DFT results

Crystal & Symmetry & Case & experiment & Theory & Remark & Result \\
\hline
RuNiSi4 & R-3m & - & - & SevenNet-0 (machine-learned potential) & - & volume per atom 14 Å3/atom \\
Co1 Ni4 Ru3 & P2/m & [001], [010] shear strain component = +2.25% & - & DFT-PBEsol & - & ⟨d$_{NN}$⟩ 2.503 Å; minimum first-shell distance around Ru 2.503 Å; longest Ru bond length in the first coordination shell 2.592 Å \\
Ga1 N5 Sr6 & P6$_3$/mcm & - & - & MACE-MPA-0 (machine-learned potential) & - & elastic stiffness c44 17.75 GPa; isotropic Poisson ratio (VRH) 0.306; v$_L$ (polycrystal) 4.707 km s⁻¹; polycrystalline shear wave velocity 2.487 km s⁻¹; elastic-constant Debye temperature T$_D$ 298.8 K \\
HfS2 & P63mc & - & HfS2 (hexagonal, P-3m1): density = 6.03 g/cm³ (theoretical density) & PBE+D3(BJ) & - & ρ$_{calc}$ 6.152 g cm⁻³; ⟨d$_{NN}$⟩ 2.536 Å; lattice parameter a 3.602 Å; mean bond length between the Hf site and its 6 nearest neighbours 2.536 Å \\
N8 Si1 Zr5 & R-3m & - & - & PET-OMat-S (machine-learned potential) & - & polycrystalline shear modulus in the Voigt-Reuss-Hill approximation 76.62 GPa; isotropic Young's modulus in the Voigt–Reuss–Hill (VRH) scheme 203.1 GPa; elastic stiffness c11 353.6 GPa; elastic stiffness c12 135.7 GPa; elastic stiffness c13 114.2 GPa; elastic stiffness c33 312.4 GPa \\
C1 Hf4 N2 & Cmme & - & - & SevenNet-0 (machine-learned potential) & - & volume per atom 14 Å3/atom \\
C2 Cr1 Hf1 & R-3m & - & - & DFT-r2SCAN & - & electronic DOS in a window of about ±0.2 eV centered on the Fermi energy 0.424 states/eV per atom; Fermi velocity averaged over the Fermi surface 3.710 10⁵ m/s; spin polarization near the Fermi level 72.81 %; max. atomic spin moment m$_s$ 2.116 μB \\
Ba2 Cd1 Hg1 O4 & Pmn2$_1$ & - & - & MACE-MPA-0 (machine-learned potential) & - & bulk modulus K 54 GPa \\
BN & P-6m2 & +4.5% biaxial strain in the (0001) plane, other dimensions held & BN (hexagonal (layered), P63/mmc): smallest direct gap = 6.42 eV (film, 300 K, photocurrent excitation spectroscopy) & vdW-DF & - & theoretical E$_g$^dir 4.094 eV \\
Mo1 N8 Nb7 & Pmm2 & - & - & DFT-r2SCAN & - & longest N bond length in the first coordination shell 2.233 Å \\
Au3 In1 Sn4 & P-3m1 & -1.5% biaxial strain parallel to (11-20) & - & DFT-PBEsol & - & electronic DOS in a window of about ±0.4 eV centered on the Fermi energy 0.413 states/eV per atom; E(ε) − E(0) 2.332 meV/atom; average in-plane stress (tensile positive) -1.014 GPa \\
Au1 Ni1 & P4/mmm & ferromagnetic (001) sheets with alternating magnetization & - & DFT-PBEsol & - & max. atomic spin moment m$_s$ 0.213 μB \\
BaSrIn2O5 & Cc & +0.5% uniaxial strain along [100] & - & SevenNet-0 (machine-learned potential) & - & E(ε) − E(0) 0.114 meV/atom; σ$_{uniaxial}$ (tensile > 0) 0.439 GPa \\
Ge1 Ir1 Ru1 Si1 & P4mm & - & - & DFT-PBEsol & without LO-TO splitting & highest-frequency Γ mode without LO–TO splitting 395 cm-1 \\
VSi5C6 & P-4m2 & +1.5% uniaxial strain along [001] & - & GFN1-xTB (tight binding) & - & electronic DOS in a window of about ±0.4 eV centered on the Fermi energy 0.388 states/eV per atom; E(ε) − E(0) 1.459 meV/atom; σ$_{uniaxial}$ (tensile > 0) 2.742 GPa \\
Fe4 Pd1 & I4/mmm & - & - & DFT-PBE & - & ρ$_{calc}$ 8.638 g cm⁻³; ⟨d$_{NN}$⟩ 2.510 Å; lattice parameter a 2.888 Å; unit-cell edge length c 15.20 Å; mean bond length between the Fe site and its 12 nearest neighbours 2.639 Å \\